Benchmark for TaRu (P4/mmm)

Volume
- calculated, r2SCAN: 15.72 Å³/atom
- calculated, optPBE-vdW: 16.09 Å³/atom
- calculated, LAK: 16.38 Å³/atom
- calculated, PET-OMat-S (machine-learned potential): 15.99 Å³/atom
- calculated, LDA: 15.14 Å³/atom
- calculated, PET-OMAD-S (machine-learned potential): 15.46 Å³/atom
- calculated, MACE-MPA-0 (machine-learned potential): 16.03 Å³/atom
- calculated, TM: 15.68 Å³/atom
- calculated, PBE: 15.99 Å³/atom
- calculated, SCAN: 15.48 Å³/atom
- calculated, PW91: 16.06 Å³/atom
- calculated, WC: 15.59 Å³/atom
- calculated, PBEsol: 15.49 Å³/atom
- calculated, r2SCAN+rVV10: 15.7 Å³/atom
- experiment: 15.96 Å³/atom (diffraction)
- experiment: 15.37 Å³/atom (diffraction)
- experiment: 15.79 Å³/atom (diffraction)

Young's modulus
- calculated, r2SCAN: 218 GPa
- calculated, PET-OMat-S (machine-learned potential): 181.4 GPa
- calculated, PBEsol: 213.6 GPa
- calculated, PBE: 200 GPa
- experiment: 250 GPa (L1_0)

Lattice constant a
- calculated, PBE: 3.056 Å
- calculated, PBEsol: 3.024 Å
- calculated, r2SCAN: 3.049 Å
- experiment: 3.053 Å (diffraction)
- experiment: 3.155 Å (diffraction)
- experiment: 3.02 Å (diffraction)